Relaxed structures from a DFT study of Ni on Si's site in Si2CN4 (Aea2)

They can include metastable forms and reference structures, such as a clean host or a free molecule. Learned potentials proposed many of the starting structures, and made any amorphous part.

A periodic cell (C12N48NiSi23, charge -2, atomic moments summing to 1.8 μB), relaxed in r2SCAN with forces of up to 0.28 eV/Å left:
84
Lattice="10.9346 0 0 5.4673 -6.963 -7.2743 5.4673 6.963 -7.2743" pbc="T T T"
C 16.376 0.036 -14.344
C 10.82 -0.109 -13.926
N 13.782 -1.158 -11.918
N 19.379 -1.189 -11.909
C 19.128 -0.01 -11.907
C 13.648 0.041 -11.834
N 18.844 1.158 -11.833
N 13.52 1.229 -11.679
Si 7.673 -4.147 -9.732
Si 13.163 -4.122 -9.711
Si 15.911 -2.859 -9.698
Si 10.41 -2.815 -9.728
Si 11.478 2.849 -9.733
Si 16.945 2.806 -9.722
Si 8.729 4.129 -9.707
Si 14.227 4.148 -9.7
N 10.781 -1.174 -9.516
N 16.224 -1.199 -9.455
C 10.94 0.022 -9.515
C 16.404 -0.012 -9.482
N 11.094 1.217 -9.451
N 16.578 1.184 -9.45
N 17.094 -3.867 -9.097
N 11.642 -3.761 -8.97
N 8.909 -3.183 -8.975
N 14.372 -3.173 -8.967
N 7.524 3.148 -8.957
N 12.986 3.196 -8.961
N 10.253 3.794 -8.957
N 15.737 3.767 -8.965
Ni 5.892 -4.397 -7.251
Si 11.488 -4.105 -7.288
Si 8.721 -2.877 -7.28
Si 14.216 -2.782 -7.283
Si 7.692 2.784 -7.285
Si 13.149 2.836 -7.288
Si 15.923 4.131 -7.286
Si 10.399 4.165 -7.29
N 13.554 -1.199 -7.175
N 8.35 -1.219 -7.07
C 8.248 -0.022 -7.078
C 13.535 0.002 -7.118
N 11.051 -5.731 -7.048
N 8.165 1.185 -7.028
N 13.492 1.207 -7.008
N 5.491 5.678 -6.999
N 10.764 5.801 -7.034
N 10.298 -3.107 -6.554
N 6.158 3.066 -6.551
N 14.387 3.785 -6.557
N 7.63 -3.885 -6.524
N 13.011 -3.813 -6.543
N 15.691 -2.942 -6.522
N 11.634 3.22 -6.545
N 8.879 3.81 -6.549
N 5.265 -5.931 -6.295
Si 13.139 -4.156 -4.865
Si 7.672 -4.127 -4.878
Si 4.92 -2.787 -4.875
Si 10.407 -2.785 -4.866
Si 6.039 2.79 -4.86
Si 11.48 2.868 -4.859
Si 14.244 4.136 -4.887
Si 8.74 4.19 -4.873
N 10.789 -1.156 -4.572
C 10.935 0.04 -4.628
N 11.074 1.237 -4.626
C 5.457 -0.002 -4.48
N 5.715 1.177 -4.514
N 5.197 -1.171 -4.365
N 13.026 3.174 -4.158
N 11.623 -3.76 -4.118
N 6.172 -3.716 -4.11
N 3.425 -3.231 -4.088
N 8.903 -3.146 -4.101
N 7.546 3.194 -4.117
N 4.819 3.771 -4.132
N 10.261 3.855 -4.141
N 2.681 1.182 -2.277
N 2.846 -1.222 -2.153
C 2.759 -0.017 -2.239
C 8.228 0.009 -2.188
N 8.047 1.2 -2.195
N 8.398 -1.184 -2.124

A periodic cell (C12N48NiSi23, atomic moments summing to 1.8 μB), relaxed in r2SCAN with forces of up to 0.16 eV/Å left:
84
Lattice="10.9346 0 0 5.4673 -6.963 -7.2743 5.4673 6.963 -7.2743" pbc="T T T"
C 16.381 0.001 -14.322
C 10.886 -0.049 -14.09
N 13.781 -1.219 -11.924
C 13.653 -0.022 -11.859
C 19.119 0.003 -11.878
N 19.33 -1.184 -11.848
N 18.899 1.186 -11.843
N 13.513 1.17 -11.73
Si 7.703 -4.15 -9.717
Si 13.163 -4.147 -9.706
Si 10.437 -2.814 -9.718
Si 15.868 -2.785 -9.701
Si 11.484 2.824 -9.724
Si 16.948 2.84 -9.719
Si 8.75 4.132 -9.706
Si 14.21 4.15 -9.716
C 10.96 0.004 -9.478
C 16.381 0.033 -9.464
N 10.812 -1.193 -9.443
N 16.209 -1.159 -9.423
N 11.102 1.2 -9.448
N 16.543 1.226 -9.446
N 11.64 -3.799 -8.969
N 17.119 -3.752 -9.019
N 8.922 -3.184 -8.979
N 14.354 -3.151 -8.963
N 7.529 3.165 -8.961
N 12.998 3.178 -8.965
N 10.271 3.791 -8.964
N 15.735 3.812 -8.968
Ni 5.958 -4.254 -7.25
Si 11.475 -4.151 -7.291
Si 8.75 -2.847 -7.302
Si 14.167 -2.771 -7.29
Si 7.693 2.786 -7.293
Si 13.158 2.841 -7.286
Si 10.415 4.137 -7.287
Si 15.898 4.108 -7.288
N 13.632 -1.177 -7.086
C 8.169 -0.047 -7.065
C 13.611 0.029 -7.069
N 8.051 1.153 -7.055
N 11.062 -5.766 -7.019
N 8.281 -1.248 -7.017
N 13.576 1.233 -6.992
N 5.406 5.718 -6.993
N 10.755 5.769 -7.015
N 5.32 -5.816 -6.598
N 10.283 -3.141 -6.551
N 7.65 -3.92 -6.545
N 12.993 -3.808 -6.544
N 15.68 -2.986 -6.533
N 6.173 3.133 -6.541
N 11.645 3.189 -6.536
N 8.909 3.75 -6.537
N 14.376 3.818 -6.542
Si 13.147 -4.139 -4.863
Si 4.944 -2.803 -4.85
Si 10.415 -2.8 -4.868
Si 6.018 2.812 -4.857
Si 11.483 2.839 -4.859
Si 8.74 4.127 -4.867
Si 14.223 4.158 -4.86
Si 7.698 -4.18 -4.849
N 10.745 -1.166 -4.601
C 5.46 0.007 -4.574
C 10.918 0.027 -4.627
N 5.616 1.202 -4.574
N 11.084 1.221 -4.589
N 5.296 -1.184 -4.5
N 6.177 -3.78 -4.128
N 11.638 -3.754 -4.115
N 3.436 -3.195 -4.1
N 8.909 -3.177 -4.113
N 7.537 3.147 -4.113
N 13.016 3.163 -4.126
N 4.811 3.803 -4.123
N 10.269 3.823 -4.113
N 2.905 -1.204 -2.182
N 8.355 -1.194 -2.173
C 2.724 -0.013 -2.201
C 8.221 0.004 -2.192
N 2.532 1.177 -2.158
N 8.089 1.201 -2.146

A periodic cell (C12N48NiSi23, atomic moments summing to 3.4 μB), relaxed in r2SCAN with forces of up to 0.24 eV/Å left:
84
Lattice="10.9346 0 0 5.4673 -6.963 -7.2743 5.4673 6.963 -7.2743" pbc="T T T"
C 10.82 -0.087 -14.266
C 16.406 0.006 -14.326
N 13.814 -1.181 -11.857
N 19.299 -1.188 -11.877
C 13.662 0.016 -11.886
C 19.143 0.008 -11.891
N 13.512 1.211 -11.851
N 18.981 1.2 -11.839
Si 7.723 -4.168 -9.745
Si 13.15 -4.153 -9.71
Si 10.424 -2.808 -9.712
Si 15.865 -2.831 -9.725
Si 11.471 2.835 -9.716
Si 16.949 2.788 -9.712
Si 8.723 4.126 -9.679
Si 14.219 4.144 -9.691
C 10.938 0.014 -9.476
C 16.437 -0.04 -9.457
N 16.61 1.151 -9.473
N 10.746 -1.175 -9.447
N 16.253 -1.229 -9.376
N 11.129 1.204 -9.443
N 17.131 -3.784 -9.055
N 11.643 -3.774 -8.961
N 8.911 -3.195 -8.969
N 14.38 -3.211 -8.952
N 12.98 3.193 -8.958
N 15.724 3.729 -8.954
N 10.249 3.784 -8.954
N 7.521 3.131 -8.947
Si 11.484 -4.14 -7.284
Si 8.768 -2.822 -7.294
Si 14.166 -2.765 -7.289
Si 7.689 2.795 -7.269
Si 13.14 2.833 -7.284
Si 15.895 4.072 -7.282
Si 10.404 4.151 -7.285
Ni 5.924 -4.18 -7.248
N 13.566 -1.184 -7.198
N 8.372 -1.204 -7.053
C 13.567 0.019 -7.125
N 11.092 -5.762 -7.025
C 8.239 -0.008 -7.048
N 8.118 1.189 -6.983
N 13.551 1.221 -7.008
N 5.416 5.664 -6.994
N 10.784 5.774 -7.021
N 5.284 -5.848 -6.923
N 7.596 -3.781 -6.506
N 12.998 -3.796 -6.532
N 10.282 -3.157 -6.534
N 15.658 -2.915 -6.49
N 6.162 3.096 -6.529
N 11.62 3.178 -6.542
N 8.884 3.806 -6.537
N 14.368 3.792 -6.545
Si 13.152 -4.139 -4.856
Si 10.42 -2.814 -4.853
Si 11.478 2.827 -4.866
Si 8.731 4.161 -4.862
Si 14.218 4.156 -4.874
Si 7.678 -4.122 -4.838
Si 4.917 -2.753 -4.816
Si 6.012 2.819 -4.843
N 10.804 -1.187 -4.597
C 10.947 0.01 -4.613
N 11.09 1.208 -4.566
C 5.455 0.024 -4.482
N 5.628 1.214 -4.527
N 5.279 -1.162 -4.359
N 6.147 -3.765 -4.119
N 11.63 -3.795 -4.105
N 3.406 -3.165 -4.078
N 8.904 -3.15 -4.093
N 7.529 3.18 -4.108
N 13.013 3.164 -4.142
N 4.8 3.813 -4.117
N 10.258 3.813 -4.133
C 2.718 -0.033 -2.179
C 8.235 -0.007 -2.18
N 2.589 1.164 -2.221
N 8.005 1.175 -2.203
N 2.847 -1.227 -2.074
N 8.467 -1.187 -2.097

A periodic cell (C12N48NiSi23, charge +2), relaxed in r2SCAN with forces of up to 0.19 eV/Å left:
84
Lattice="10.9346 0 0 5.4673 -6.963 -7.2743 5.4673 6.963 -7.2743" pbc="T T T"
C 10.766 -0.012 -14.269
C 16.414 -0.018 -14.3
N 19.251 -1.181 -11.857
C 13.659 -0.026 -11.914
C 19.114 0.018 -11.887
N 13.503 1.17 -11.927
N 18.983 1.214 -11.861
N 13.81 -1.219 -11.848
Si 7.716 -4.155 -9.704
Si 13.131 -4.189 -9.717
Si 10.436 -2.8 -9.714
Si 15.834 -2.802 -9.719
Si 11.459 2.813 -9.709
Si 16.95 2.817 -9.719
Si 8.739 4.146 -9.704
Si 14.195 4.119 -9.707
C 10.945 -0.001 -9.452
C 16.426 -0.01 -9.458
N 11.075 1.195 -9.458
N 16.655 1.168 -9.454
N 10.816 -1.199 -9.377
N 16.174 -1.191 -9.401
N 11.62 -3.815 -8.968
N 17.134 -3.7 -8.991
N 8.914 -3.173 -8.975
N 14.355 -3.222 -8.96
N 7.512 3.191 -8.956
N 12.974 3.162 -8.959
N 15.707 3.736 -8.958
N 10.251 3.792 -8.961
Ni 5.945 -4.223 -7.262
Si 11.469 -4.178 -7.295
Si 8.752 -2.784 -7.317
Si 14.157 -2.792 -7.313
Si 7.676 2.824 -7.283
Si 13.122 2.833 -7.281
Si 10.406 4.134 -7.279
Si 15.852 4.083 -7.296
N 13.775 -1.177 -7.076
C 13.668 0.025 -7.057
N 16.249 5.757 -7.106
N 11.108 -5.785 -6.983
N 8.333 -1.198 -7.018
C 8.169 -0.001 -7.048
N 8.003 1.188 -7.021
N 13.546 1.22 -6.994
N 10.79 5.753 -7.006
N 5.197 -5.761 -6.824
N 7.574 -3.817 -6.558
N 12.976 -3.774 -6.536
N 10.237 -3.206 -6.542
N 15.707 -2.995 -6.541
N 6.157 3.188 -6.535
N 11.614 3.155 -6.526
N 8.889 3.785 -6.534
N 14.343 3.806 -6.531
Si 13.147 -4.123 -4.858
Si 10.394 -2.835 -4.857
Si 5.988 2.838 -4.858
Si 11.461 2.8 -4.853
Si 8.722 4.122 -4.858
Si 14.195 4.172 -4.85
Si 7.67 -4.169 -4.846
Si 4.958 -2.783 -4.823
N 10.747 -1.202 -4.65
C 5.451 0.026 -4.61
C 10.937 -0.013 -4.625
N 5.529 1.227 -4.625
N 5.362 -1.176 -4.533
N 11.127 1.176 -4.538
N 6.156 -3.796 -4.121
N 11.626 -3.786 -4.114
N 3.429 -3.15 -4.112
N 8.883 -3.192 -4.109
N 7.51 3.145 -4.112
N 12.988 3.166 -4.101
N 4.789 3.837 -4.119
N 10.247 3.781 -4.11
N 2.909 -1.186 -2.16
C 2.71 -0.002 -2.162
C 8.224 -0.032 -2.187
N 8.031 1.156 -2.182
N 8.43 -1.217 -2.122
N 2.501 1.187 -2.094

A periodic cell (C12N48NiSi23, charge +2, atomic moments summing to 1.8 μB), relaxed in r2SCAN with forces of up to 0.16 eV/Å left:
84
Lattice="10.9346 0 0 5.4673 -6.963 -7.2743 5.4673 6.963 -7.2743" pbc="T T T"
C 10.791 -0.07 -14.25
C 16.417 -0.01 -14.301
N 13.492 1.191 -11.953
N 13.825 -1.195 -11.874
N 19.275 -1.188 -11.868
C 13.663 -0.004 -11.938
C 19.135 0.01 -11.887
N 18.992 1.205 -11.842
Si 7.717 -4.155 -9.725
Si 13.151 -4.167 -9.713
Si 10.443 -2.798 -9.717
Si 15.851 -2.792 -9.725
Si 11.467 2.824 -9.703
Si 16.964 2.81 -9.721
Si 8.743 4.149 -9.691
Si 14.208 4.136 -9.701
C 10.95 0.008 -9.457
N 10.808 -1.189 -9.402
N 16.212 -1.192 -9.384
C 16.448 -0.009 -9.442
N 11.093 1.203 -9.445
N 16.668 1.171 -9.424
N 11.638 -3.795 -8.964
N 17.137 -3.708 -9.006
N 8.923 -3.19 -8.975
N 14.369 -3.196 -8.958
N 12.979 3.188 -8.954
N 15.716 3.722 -8.959
N 10.257 3.794 -8.953
N 7.521 3.192 -8.949
Si 11.489 -4.172 -7.291
Si 8.778 -2.797 -7.314
Si 14.166 -2.783 -7.299
Si 7.688 2.819 -7.283
Si 13.126 2.83 -7.28
Si 10.41 4.147 -7.276
Si 15.865 4.057 -7.293
Ni 5.936 -4.229 -7.25
N 13.724 -1.185 -7.067
C 13.631 0.017 -7.07
N 5.35 5.693 -7.06
N 11.111 -5.778 -7
N 8.37 -1.201 -7.021
C 8.198 -0.005 -7.048
N 8.035 1.184 -7.021
N 13.524 1.212 -7.017
N 10.787 5.762 -6.992
N 5.225 -5.825 -6.857
N 7.569 -3.755 -6.534
N 13.004 -3.795 -6.534
N 10.263 -3.197 -6.539
N 15.696 -3.019 -6.507
N 6.167 3.151 -6.53
N 11.618 3.167 -6.527
N 8.891 3.786 -6.535
N 14.357 3.784 -6.532
Si 13.155 -4.139 -4.851
Si 10.41 -2.819 -4.855
Si 8.739 4.138 -4.862
Si 14.215 4.165 -4.857
Si 7.67 -4.137 -4.84
Si 4.938 -2.78 -4.807
Si 6.01 2.833 -4.845
Si 11.482 2.81 -4.85
N 10.774 -1.191 -4.629
C 5.467 0.024 -4.584
C 10.943 0.002 -4.615
N 5.579 1.221 -4.591
N 5.35 -1.175 -4.518
N 11.11 1.195 -4.537
N 6.154 -3.776 -4.111
N 11.631 -3.781 -4.115
N 3.421 -3.159 -4.091
N 8.897 -3.187 -4.101
N 7.527 3.168 -4.109
N 13.02 3.154 -4.123
N 4.808 3.826 -4.12
N 10.261 3.797 -4.117
C 8.244 -0.011 -2.182
N 8.055 1.178 -2.174
N 2.905 -1.186 -2.132
N 8.441 -1.198 -2.125
C 2.691 -0.004 -2.15
N 2.473 1.184 -2.092

A periodic cell (C12N48NiSi23, charge +2, atomic moments summing to 3.3 μB), relaxed in r2SCAN with forces of up to 0.27 eV/Å left:
84
Lattice="10.9346 0 0 5.4673 -6.963 -7.2743 5.4673 6.963 -7.2743" pbc="T T T"
C 10.83 -0.109 -14.279
C 16.418 -0.013 -14.308
C 13.653 0.009 -11.95
N 13.482 1.204 -11.97
N 13.818 -1.181 -11.881
N 19.283 -1.177 -11.875
C 19.139 0.021 -11.893
N 18.995 1.216 -11.851
Si 7.726 -4.159 -9.739
Si 13.143 -4.171 -9.714
Si 10.445 -2.797 -9.72
Si 15.842 -2.79 -9.728
Si 11.455 2.82 -9.692
Si 16.959 2.803 -9.723
Si 8.731 4.146 -9.678
Si 14.207 4.142 -9.698
N 10.803 -1.192 -9.392
N 16.216 -1.198 -9.372
C 10.958 0.003 -9.45
C 16.452 -0.015 -9.437
N 11.119 1.195 -9.438
N 16.672 1.164 -9.425
N 11.635 -3.795 -8.962
N 17.14 -3.707 -9.032
N 8.924 -3.195 -8.977
N 14.364 -3.202 -8.957
N 12.972 3.198 -8.956
N 15.708 3.703 -8.96
N 7.509 3.186 -8.943
N 10.243 3.785 -8.941
Ni 5.942 -4.221 -7.279
Si 11.489 -4.176 -7.29
Si 8.794 -2.793 -7.318
Si 14.152 -2.773 -7.305
Si 7.681 2.807 -7.279
Si 13.116 2.838 -7.283
Si 15.864 4.024 -7.297
Si 10.4 4.146 -7.266
N 13.73 -1.172 -7.091
C 13.632 0.029 -7.08
N 5.378 5.654 -7.082
N 11.122 -5.783 -7.005
N 8.37 -1.205 -7.026
C 8.21 -0.008 -7.047
N 8.059 1.183 -7.019
N 13.522 1.223 -7.015
N 10.779 5.76 -6.999
N 5.306 -5.863 -6.903
N 13.003 -3.782 -6.533
N 7.559 -3.721 -6.518
N 10.272 -3.195 -6.543
N 15.666 -3.016 -6.477
N 6.158 3.128 -6.52
N 11.613 3.166 -6.524
N 8.875 3.788 -6.535
N 14.356 3.783 -6.535
Si 10.406 -2.818 -4.861
Si 8.735 4.15 -4.867
Si 14.214 4.175 -4.862
Si 7.662 -4.123 -4.828
Si 13.145 -4.131 -4.849
Si 4.925 -2.773 -4.776
Si 6.009 2.827 -4.832
Si 11.476 2.813 -4.848
N 10.766 -1.189 -4.626
C 5.462 0.023 -4.562
C 10.939 0.003 -4.613
N 5.579 1.219 -4.564
N 5.342 -1.175 -4.495
N 11.112 1.196 -4.536
N 6.144 -3.781 -4.101
N 11.621 -3.786 -4.115
N 8.89 -3.177 -4.099
N 3.405 -3.15 -4.08
N 7.53 3.178 -4.109
N 13.019 3.164 -4.131
N 4.803 3.826 -4.123
N 10.253 3.805 -4.117
C 8.252 -0.007 -2.179
N 8.059 1.18 -2.17
N 2.917 -1.186 -2.112
N 8.454 -1.194 -2.123
C 2.702 -0.005 -2.145
N 2.486 1.184 -2.101

A periodic cell (C12N48NiSi23, charge -4), relaxed in r2SCAN with forces of up to 0.31 eV/Å left:
84
Lattice="10.9346 0 0 5.4673 -6.963 -7.2743 5.4673 6.963 -7.2743" pbc="T T T"
C 16.423 0.022 -14.35
C 10.761 -0.025 -14.145
N 13.802 -1.179 -11.873
N 19.335 -1.242 -11.896
C 13.646 0.023 -11.872
C 19.148 -0.049 -11.927
N 18.922 1.134 -11.884
N 13.501 1.214 -11.797
Si 7.606 -4.186 -9.676
Si 13.154 -4.107 -9.72
Si 15.913 -2.903 -9.697
Si 10.375 -2.848 -9.722
Si 11.505 2.842 -9.714
Si 16.951 2.785 -9.708
Si 8.761 4.11 -9.717
Si 14.248 4.138 -9.679
N 10.701 -1.181 -9.581
N 16.304 -1.224 -9.574
C 10.937 0 -9.524
C 16.421 -0.034 -9.516
N 11.159 1.185 -9.423
N 16.538 1.174 -9.424
N 17.033 -3.93 -9.085
N 11.633 -3.761 -8.967
N 8.883 -3.219 -8.963
N 14.329 -3.101 -9.031
N 7.545 3.116 -8.967
N 13.007 3.192 -8.927
N 10.26 3.751 -8.926
N 15.765 3.778 -8.945
N 13.235 -1.221 -7.427
Si 11.513 -4.091 -7.28
Si 8.701 -2.888 -7.266
Si 14.248 -2.725 -7.306
Si 7.688 2.79 -7.283
Si 13.158 2.782 -7.265
Si 10.402 4.146 -7.27
Si 15.932 4.165 -7.255
C 13.358 -0.042 -7.228
N 11.14 -5.75 -7.059
N 8.492 -1.18 -7.143
C 8.303 0 -7.086
N 8.162 1.202 -6.976
N 13.467 1.154 -6.982
N 10.778 5.789 -7.038
Ni 5.263 -3.98 -6.862
N 5.478 5.688 -6.877
N 5.205 -5.809 -6.809
N 6.158 3.065 -6.55
N 7.557 -3.767 -6.497
N 13.017 -3.765 -6.534
N 10.289 -3.156 -6.537
N 15.633 -2.149 -6.541
N 11.636 3.197 -6.528
N 14.391 3.74 -6.543
N 8.869 3.82 -6.543
Si 4.946 -2.8 -4.973
Si 13.191 -4.166 -4.882
Si 7.653 -4.101 -4.899
Si 10.424 -2.844 -4.852
Si 6.016 2.725 -4.87
Si 14.232 4.08 -4.874
Si 8.726 4.167 -4.859
Si 11.474 2.83 -4.841
N 11.051 1.189 -4.662
N 10.827 -1.212 -4.561
C 10.945 -0.012 -4.638
N 5.701 1.11 -4.578
C 5.494 -0.074 -4.374
N 10.246 3.813 -4.154
N 11.653 -3.817 -4.116
N 6.204 -3.715 -4.06
N 3.451 -3.237 -4.094
N 8.93 -3.192 -4.066
N 5.301 -1.232 -4.11
N 13.019 3.119 -4.137
N 7.521 3.159 -4.134
N 4.803 3.71 -4.117
N 2.685 1.147 -2.261
C 2.757 -0.051 -2.205
C 8.234 0.014 -2.183
N 8.009 1.198 -2.199
N 2.841 -1.258 -2.102
N 8.444 -1.176 -2.12

A periodic cell (C12N48NiSi23, charge -4, atomic moments summing to 1.5 μB), relaxed in r2SCAN with forces of up to 0.12 eV/Å left:
84
Lattice="10.9346 0 0 5.4673 -6.963 -7.2743 5.4673 6.963 -7.2743" pbc="T T T"
C 10.864 -0.041 -14.118
N 13.703 -1.227 -11.863
C 19.142 -0.013 -11.912
N 18.903 1.165 -11.892
N 19.371 -1.198 -11.849
C 13.638 -0.02 -11.816
N 13.553 1.173 -11.675
Si 7.604 -4.167 -9.692
Si 13.137 -4.134 -9.718
Si 10.391 -2.86 -9.707
Si 15.882 -2.878 -9.689
Si 11.499 2.827 -9.684
Si 16.961 2.815 -9.715
Si 8.773 4.1 -9.734
Si 14.249 4.139 -9.686
N 10.696 -1.191 -9.534
N 16.196 -1.19 -9.518
C 10.935 -0.01 -9.476
C 16.384 -0.006 -9.525
N 16.566 1.193 -9.48
N 11.165 1.174 -9.363
N 17.048 -3.855 -9.066
N 11.627 -3.792 -8.965
N 8.891 -3.237 -8.963
N 14.305 -3.12 -9.005
N 7.551 3.126 -8.967
N 13.016 3.195 -8.928
N 10.264 3.77 -8.939
N 15.759 3.78 -8.94
N 13.19 -1.126 -7.414
Si 11.464 -4.207 -7.269
Si 8.731 -2.924 -7.263
Si 14.063 -2.638 -7.35
Si 7.699 2.771 -7.289
Si 13.144 2.856 -7.253
Si 10.411 4.241 -7.27
Si 15.942 4.158 -7.255
C 13.358 0.05 -7.202
N 8.352 -1.248 -7.087
C 8.233 -0.054 -7.089
N 8.13 1.154 -7.036
N 11.097 -5.777 -6.885
Ni 5.693 -3.968 -6.948
N 13.519 1.228 -6.946
N 5.527 5.675 -6.914
N 10.717 5.822 -6.889
N 5.337 -5.827 -6.729
N 12.994 -3.763 -6.558
N 10.311 -3.117 -6.55
N 15.494 -2.446 -6.55
N 7.647 -3.889 -6.477
N 6.161 3.051 -6.549
N 11.625 3.218 -6.53
N 8.883 3.772 -6.548
N 14.389 3.801 -6.538
Si 4.988 -2.835 -4.958
Si 7.695 -4.173 -4.851
Si 13.168 -4.142 -4.899
Si 10.425 -2.815 -4.867
Si 6.009 2.745 -4.863
Si 11.469 2.867 -4.851
Si 8.72 4.147 -4.879
Si 14.23 4.129 -4.863
N 11.085 1.218 -4.653
N 10.745 -1.168 -4.568
C 10.921 0.025 -4.637
N 5.637 1.132 -4.566
C 5.526 -0.072 -4.463
N 5.418 -1.258 -4.288
N 6.207 -3.793 -4.058
N 11.672 -3.741 -4.105
N 3.486 -3.269 -4.114
N 8.939 -3.192 -4.072
N 7.526 3.125 -4.136
N 13.011 3.165 -4.14
N 4.8 3.736 -4.114
N 10.224 3.807 -4.13
C 2.737 -0.045 -2.269
N 2.609 1.149 -2.293
N 2.849 -1.252 -2.227
C 8.244 0.005 -2.175
N 8.061 1.195 -2.192
N 8.445 -1.185 -2.124
C 5.457 0.022 -0.122

A periodic cell (C12N48NiSi23, charge -3, atomic moments summing to 1 μB), relaxed in r2SCAN with forces of up to 0.30 eV/Å left:
84
Lattice="10.9346 0 0 5.4673 -6.963 -7.2743 5.4673 6.963 -7.2743" pbc="T T T"
C 16.379 0.025 -14.344
C 10.861 -0.024 -14.106
N 18.872 1.143 -11.95
N 13.767 -1.199 -11.9
N 19.346 -1.218 -11.853
C 19.127 -0.033 -11.936
C 13.65 0.003 -11.83
N 13.539 1.193 -11.684
Si 7.616 -4.184 -9.694
Si 13.146 -4.127 -9.722
Si 15.9 -2.886 -9.683
Si 10.379 -2.847 -9.719
Si 11.507 2.823 -9.7
Si 16.951 2.802 -9.713
Si 8.763 4.088 -9.733
Si 14.25 4.141 -9.68
N 10.692 -1.184 -9.547
N 16.238 -1.207 -9.5
C 10.931 -0.004 -9.491
C 16.392 -0.019 -9.509
N 16.537 1.186 -9.474
N 11.157 1.18 -9.38
N 17.051 -3.894 -9.075
N 11.63 -3.77 -8.967
N 8.889 -3.234 -8.962
N 14.319 -3.125 -9.005
N 7.549 3.109 -8.97
N 13.011 3.195 -8.927
N 10.265 3.758 -8.94
N 15.767 3.791 -8.944
Si 14.086 -2.633 -7.354
N 13.179 -1.144 -7.423
Si 11.485 -4.108 -7.285
Si 8.715 -2.91 -7.269
Si 7.685 2.768 -7.288
Si 13.163 2.843 -7.256
Si 10.392 4.147 -7.279
Si 15.943 4.173 -7.258
C 13.345 0.033 -7.208
N 8.374 -1.232 -7.101
C 8.246 -0.039 -7.08
N 11.094 -5.747 -7.044
Ni 5.69 -3.961 -6.951
N 8.138 1.166 -7.002
N 10.73 5.795 -7.042
N 13.5 1.209 -6.949
N 5.508 5.691 -6.89
N 5.346 -5.809 -6.723
N 13.008 -3.771 -6.562
N 6.155 3.059 -6.553
N 7.637 -3.884 -6.487
N 10.297 -3.124 -6.541
N 15.51 -2.438 -6.542
N 11.639 3.227 -6.525
N 8.873 3.786 -6.543
N 14.395 3.796 -6.54
Si 7.684 -4.152 -4.859
Si 13.169 -4.151 -4.896
Si 4.977 -2.817 -4.948
Si 10.421 -2.81 -4.854
Si 6.013 2.744 -4.869
Si 14.235 4.11 -4.865
Si 8.724 4.153 -4.862
Si 11.475 2.855 -4.84
N 11.048 1.219 -4.663
N 10.79 -1.177 -4.56
C 10.925 0.021 -4.636
N 5.674 1.129 -4.558
C 5.514 -0.067 -4.445
N 5.363 -1.246 -4.25
N 6.203 -3.765 -4.065
N 11.66 -3.769 -4.114
N 3.482 -3.286 -4.109
N 8.931 -3.182 -4.071
N 7.524 3.143 -4.134
N 13.02 3.141 -4.142
N 4.805 3.729 -4.117
N 10.245 3.83 -4.137
C 2.745 -0.059 -2.257
N 2.653 1.139 -2.286
N 2.847 -1.267 -2.191
C 8.232 0.007 -2.175
N 8.019 1.193 -2.183
N 8.43 -1.183 -2.115

A periodic cell (C12N48NiSi23, charge -1, atomic moments summing to 2.6 μB), relaxed in r2SCAN with forces of up to 0.13 eV/Å left:
84
Lattice="10.9346 0 0 5.4673 -6.963 -7.2743 5.4673 6.963 -7.2743" pbc="T T T"
C 16.396 0.022 -14.33
C 10.792 -0.087 -14.193
N 13.823 -1.169 -11.884
N 19.345 -1.182 -11.889
C 19.142 0.006 -11.896
C 13.656 0.026 -11.842
N 18.927 1.189 -11.836
N 13.489 1.214 -11.729
Si 7.696 -4.169 -9.736
Si 13.156 -4.133 -9.707
Si 15.908 -2.866 -9.703
Si 10.414 -2.811 -9.716
Si 11.468 2.844 -9.716
Si 16.942 2.78 -9.72
Si 8.711 4.128 -9.686
Si 14.229 4.151 -9.696
N 10.77 -1.175 -9.472
C 10.936 0.019 -9.487
C 16.421 -0.041 -9.475
N 16.558 1.158 -9.481
N 16.279 -1.234 -9.41
N 11.1 1.214 -9.441
N 17.104 -3.883 -9.084
N 11.641 -3.765 -8.959
N 8.909 -3.191 -8.969
N 14.376 -3.185 -8.959
N 7.52 3.118 -8.952
N 12.983 3.207 -8.961
N 15.732 3.738 -8.956
N 10.243 3.795 -8.953
Si 11.487 -4.122 -7.279
Si 8.734 -2.861 -7.282
Si 14.187 -2.76 -7.29
Si 7.69 2.776 -7.274
Si 13.147 2.846 -7.287
Si 15.915 4.098 -7.286
Si 10.4 4.16 -7.283
Ni 5.901 -4.241 -7.241
N 13.565 -1.178 -7.175
C 13.564 0.026 -7.117
N 11.09 -5.747 -7.017
N 8.34 -1.226 -7.042
C 8.233 -0.028 -7.047
N 8.137 1.176 -6.991
N 13.546 1.23 -7.009
N 5.478 5.67 -7.004
N 10.767 5.791 -7.036
N 5.176 -5.864 -6.76
N 14.38 3.803 -6.552
N 7.618 -3.863 -6.513
N 13.004 -3.787 -6.534
N 10.286 -3.134 -6.542
N 15.672 -2.914 -6.498
N 6.163 3.085 -6.533
N 11.632 3.205 -6.54
N 8.883 3.795 -6.542
Si 7.674 -4.128 -4.855
Si 13.144 -4.14 -4.859
Si 10.411 -2.801 -4.857
Si 11.483 2.845 -4.86
Si 8.744 4.174 -4.867
Si 14.232 4.152 -4.876
Si 4.916 -2.759 -4.83
Si 6.029 2.81 -4.845
N 10.797 -1.178 -4.573
C 10.947 0.018 -4.63
N 11.094 1.214 -4.629
C 5.454 0.017 -4.476
N 5.68 1.197 -4.529
N 5.226 -1.159 -4.343
N 11.624 -3.782 -4.113
N 6.154 -3.743 -4.11
N 3.411 -3.187 -4.08
N 8.9 -3.152 -4.095
N 7.539 3.198 -4.109
N 13.023 3.173 -4.15
N 4.809 3.793 -4.122
N 10.26 3.821 -4.13
N 2.715 1.174 -2.275
C 2.757 -0.028 -2.215
C 8.237 0.005 -2.182
N 8.026 1.191 -2.205
N 2.804 -1.232 -2.104
N 8.444 -1.181 -2.104
